HSE06 gives Mn2SeS in P-6m2 a computed least direct gap of 2.84 eV and a density of 4.86 g/cm³.
r2SCAN+U gives Sr3MnNb2O9 in P-3m1 a largest atomic moment of 4.14 μB, a magnetisation of 0.00 T and a lead of parallel spins over the best other order of -7 meV per magnetic atom.
r2SCAN gives Na2ZnS2 in P-4m2 an energy of formation of -1.12 eV per atom.
PBE predicts that LiPN2 in I-42d has a density of 2.88 g/cm³ and a cohesive energy of 4.70 eV/atom.
r2SCAN predicts that Cu2ZnGeSe4 in Pc has an energy of formation of -0.43 eV per atom.
r2SCAN gives BaAlBO4 in Pna2_1 a volume of 12.6 Å³ per atom.
HSE06 gives LiCN in Pmmn an energy of formation of -0.20 eV per atom. Measurements on LiCN (Pnma) find a formation enthalpy of -121 kJ/mol.
PBE predicts that Mo3AsSe3 in P63/m has a largest atomic moment of 0.17 μB, a magnetisation of 0.06 T, a size of the spin polarisation at Fermi level of 57 % and a lead of parallel spins over the best other order of 3 meV per magnetic atom.
HSE06 predicts that Li3AuSe2 in P4_2/mcm has a computed least direct gap of 3.38 eV.
HSE06 predicts that LaLuO3 in R-3c has a volume of 14.8 Å³ per atom.
PBEsol+U+V predicts that CsFeBr2F in I4/mmm (element: Fe) has a mean U by linear response of 5.72 eV, a mean V to the ligands by linear response of 0.15 eV and a d share of the valence-band top by PBEsol+U+V of 11 %.
the RPA on formation and cohesion (on PBEsol's orbitals) predicts that BaAlSi in P-6m2 has a cohesive energy by the RPA of 3.57 eV per atom and a formation energy by the RPA of -0.46 eV per atom.
HSE06 gives TlBiP2S6 in P21 a computed band gap of 2.65 eV. In the lab, it shows an optical gap of 1.81 eV (at 298 K, by diffuse reflectance).
r2SCAN+rVV10 gives LaMg2RuO6 in R-3 a largest atomic moment of 1.63 μB, a magnetisation of 0.00 T and a lead of parallel spins over the best other order of -26.6 meV per magnetic atom.
spin-polarised G0W0 from r2SCAN gives K2MnFeF6 in Immm (start: r²SCAN) a margin from the conduction edge up to the lowest empty d level by G0W0 from r2SCAN of 0.82 eV.
r2SCAN gives BaLa2Mn4Si4 in I4/mmm an energy of formation of -0.50 eV per atom.
r2SCAN+rVV10 predicts that NaCaCl3 in Imm2 has a net moment of 0.00 μB per atom.
HSE06 predicts that CsBaAs2P5 in P21/m has a computed band gap of 1.83 eV.
r2SCAN gives EuTcO3 in I4/mcm an energy of formation of -2.42 eV per atom.
PBEsol gives NaZr2S4 in R-3m a density of 3.86 g/cm³ and a states at Fermi level of 0.38 per eV per atom.
PBE gives K4Th3O8 in R-3m a volume of 20.0 Å³ per atom.
r2SCAN gives Cr3O4 in I4_1/amd a net moment of 0.00 μB per atom.
r2SCAN predicts that YAg2Si2 in I4/mmm has a shear modulus of 59 GPa and a Young's modulus of 149 GPa.
r2SCAN predicts that Mn6ZnGaC2 in Fm-3m has a net moment of 0.00 μB per atom.